Calculated properties

We ran DFT-PBE on trigonal ordered CdS0.5Se0.5 in No. 156 and found that its volume is 27.9 A^3/atom.

When trigonal Se4Ta3Te4W in No. 156 (+1% uniaxial strain along [0001]) is calculated with DFT (LDA) (remark: doubtful), the near-Fermi-level density of states (DOS, window half-width ≈ 0.4 eV) is 0.596 states/eV per atom.

When trigonal SeTe2Zn3 in No. 156 is calculated with PET-OMAD-S+D3(BJ) (machine-learned potential), the volume is 25.2 A^3/atom.

When MnNbVO6 in R3 is calculated with PBE+U, the lattice parameter along the a axis is 10.24 Å and the c-axis lattice parameter is 11.76 Å.

When tetragonal In2NSb in No. 115 is calculated with DFT-r2SCAN, the wavenumber of the lowest-lying optical phonon at the Brillouin zone centre (negative if imaginary) is 59.16 1/cm.

We ran DFT-PBEsol on a nanosheet of PtS4Sn and found that its lattice parameter along the a axis is 3.593 Å, its length of lattice vector b is 6.206 Å, its mean NN distance is 2.411 Å and its height difference Δz between the highest and lowest atoms is 2.797 Å.

When PdCd3 in Pm-3m (-1.5% uniaxial strain along [001]) is calculated with DFT-PBEsol, the mass per unit volume is 10.24 g/cm^3, the mean NN distance is 2.931 Å, the smallest first-neighbour distance of palladium is 2.931 Å, the first-shell Pd bond distance (max.) is 2.963 Å and the average Poisson strain is 0.698 %.

When monoclinic C3GeSi3Sn in No. 8 (+2.25% biaxial strain in the (001) plane) is calculated with DFT-PBEsol, the volume is 14.4 A^3/atom.

We ran HSE06@PBE on orthorhombic ordered SrHf0.5Zr0.5O3 in No. 38 (at 12 GPa) and found that its theoretical Eg^dir is 5.744 eV.

We ran revPBE+D3(BJ) on hexagonal diamond (carbon) (+1.6% biaxial strain in the (0001) plane) and found that its volume is 5.8 A^3/atom. As measured, unstrained C (P63/mmc) has a volume of 5.56 Å³/atom (diffraction).

We ran rev-vdW-DF2 on rhombohedral CrO6SiSn in No. 146 and found that its theoretical VBM–CBM gap is 0.00 eV.

When monoclinic AgCu5Sn2 in No. 6 (-1% biaxial strain in the (010) plane) is calculated with optB88-vdW, the theoretical VBM–CBM gap is 0.00 eV.

When γ-indium monoselenide is calculated with HSE06+D3(BJ)-ATM, the theoretical Eg^dir is 1.007 eV. In experiments on InSe (R3m), the smallest direct gap is 1.35 eV (rhombohedral).

We ran GFN1-xTB (tight binding) on Si2GeSn in P-4m2 (+2% biaxial strain in the (001) plane) and found that its volume is 25.3 A^3/atom.

When monoclinic GeNiPtSi in No. 4 (+2% biaxial strain in the (100) plane) is calculated with DFT-PBE, the density of states at the Fermi level is 0.440 states/eV per atom.

We ran MS2 on Fe3Si in Fm-3m (remark: doubtful: it includes the strain energy of another functional's geometry) and found that its E_form is -0.23 eV/atom. In the lab, it shows a formation enthalpy of -93.72 kJ/mol, or -0.2428 eV/atom.

We ran MACE-MPA-0 (machine-learned potential) on ScBi2AlO6 in R-3 and found that its wavenumber of the lowest-lying optical phonon at the Brillouin zone centre (negative if imaginary) is 89.40 1/cm.

We ran WC on orthorhombic BiO6Sr2Ta in No. 38 (+1% biaxial strain in the (010) plane) and found that its volume is 16.9 A^3/atom.

When trigonal ordered Mg0.5Zn0.5O in No. 156 (-2.25% biaxial strain in the (0001) plane) is calculated with HSE06@PBE, the theoretical Eg^dir is 3.601 eV. Experiment gives Mg0.5Zn0.5O (alloy, P63mc) a band gap of 4.5 eV (film).

We ran DFT-PBE on monoclinic CoNi3Si4 in No. 6 (remark: doubtful: it includes the strain energy of another functional's geometry) and found that its E_form is -0.51 eV/atom.

When MnCoPt2 in Pmmm (-3.6% uniaxial strain along [100]) is calculated with DFT (LDA), the near-Fermi-level density of states (DOS, window half-width ≈ 0.4 eV) is 1.064 states/eV per atom and the largest local magnetic moment (spin contribution) is 3.193 Bohr magnetons.

We ran MACE-MPA-0 (machine-learned potential) on orthorhombic HgPb2SnTe4 in No. 44 and found that its highest Γ-point phonon frequency of the simulation cell is 102.3 1/cm and its configurational energy (P4mm ordering taken as zero) is 0.398 meV per atom.

When monoclinic BeHgTe4Zn2 in No. 5 (+1.6% biaxial strain in the (001) plane) is calculated with DFT-PBEsol, the volume is 28.5 A^3/atom.

When rhombohedral RbS2Y in No. 166 is calculated with DFT-PBEsol, the ε(0) is 12.0.

When hexagonal molybdenum mononitride in No. 194 (+3% biaxial strain in the (0001) plane, other dimensions held) is calculated with DFT-PBE, the mean NN distance is 2.202 Å, the smallest first-neighbour distance of molybdenum is 2.186 Å and the first-shell Mo bond distance (max.) is 2.249 Å.

We ran DFT-PBE on face-centered cubic tungsten (remark: doubtful: the cell is unstable against strain in DFT) and found that its C11 is 74.05 GPa, its C12 is 389.7 GPa and its C44 is -140.2 GPa.

We ran DFT-r2SCAN on tetragonal Ba3O9SnTi2 in No. 123 and found that its harmonic average of the effective mass of holes over crystal directions is 1.245 m_e.

When cubic Cs2HgSe in No. 225 is calculated with DFT-PBEsol, the E_form is -0.77 eV/atom.

When tetragonal InLi2O4Y in No. 119 is calculated with DFT-PBEsol, the volume is 11.6 A^3/atom.

When orthorhombic NbSi6Ti2 in No. 21 (-0.75% uniaxial strain along [010]) is calculated with DFT-PBE, the volume is 14.3 A^3/atom.

We ran DFT-r2SCAN on diopside (CaMgSi2O6) in C2/c (+2% biaxial strain in the (001) plane, other dimensions held) and found that its harmonic average of the effective mass of holes over crystal directions is 1.977 m_e.

We ran DFT-PBEsol on tetragonal HfNbNi2 in No. 123 (at 6 GPa) and found that its density of states at the Fermi level is 1.018 states/eV per atom.